Crystal; Space group; Case; Theory; Remark; Result; experimental value
hexagonal close-packed Mg; -; -; LDA (VWN); -; density of states within about 0.2 eV of the Fermi level 0.442 states/eV per atom; -
Sn₃Si₅; P3m1; cell parameters taken from Ge₃Si₅; revPBE; -; density of states within about 0.2 eV of the Fermi level 0.235 states/eV per atom; -
Ba7CaSn8O24; Pm-3m; -; DFT (PBE); -; volume 14.5 Å³ per atom; -
InBN₂; R3m; -; MACE-MPA-0 (machine-learned potential); -; volume 10.7 Å³ per atom; -
ScIn₃O₆; R3; -; LAK; -; computed band gap 3.23 eV; -
YTaO₄; P2₁; shear strain of +2.25% between the [001] and [010] directions; DFT (PBE); -; computed band gap 3.02 eV; YTaO4 (P2/c): optical gap = 5.1 eV (at an unstated temperature, from absorption and luminescence, on a powder)
Li₂NbSe₂; P-4m2; cell parameters taken from Li₂CrSe₂; DFT (r2SCAN); -; computed band gap 0.00 eV; -
SrCaFeNbO₆; F-43m; -; DFT (PBE); -; formation energy -2.48 eV per atom; -
Ge2Si3; Cm; -3% biaxial strain in the (010) plane; CHGNet 0.3.0 (machine-learned potential); -; volume 21.3 Å³ per atom; -
MgCdTe₂; Cm; -; DFT (PBE); -; shortest distance from Cd to another atom 2.859 Å; -
Nb3W3C2N4; Cm; +1.5% biaxial strain in the (001) plane; DFT (r2SCAN); doubtful; energy relative to the unstrained cell 10.31 meV/atom; -
Al₂S₃; R-3c; +3% (0001) biaxial strain; DFT (PBEsol); -; volume 17.8 Å³ per atom; -
wurtzite CdTe; P63mc; -; PBE+D3(BJ); without LO-TO splitting; highest zone-center phonon frequency 147 cm⁻¹; CdTe (F-43m): highest zone-centre phonon = 141 cm⁻¹ (Raman scattering)
cubic BaTiO₃; Pm-3m; -; PBEsol0; -; computed band gap 3.72 eV; band gap = 3.41 eV (thermal gap from high-temperature equilibrium conductivity (above 600 C), conductivity minimum vs PO2)
Fe₅Pt₃Ni₄; Pm; -2.4% (001) biaxial strain; DFT (PBEsol); -; net magnetic moment 1.39 μB per atom; -
TaWTe₄; P-6m2; -; SCAN; -; density of states within about 0.2 eV of the Fermi level 0.505 states/eV per atom; -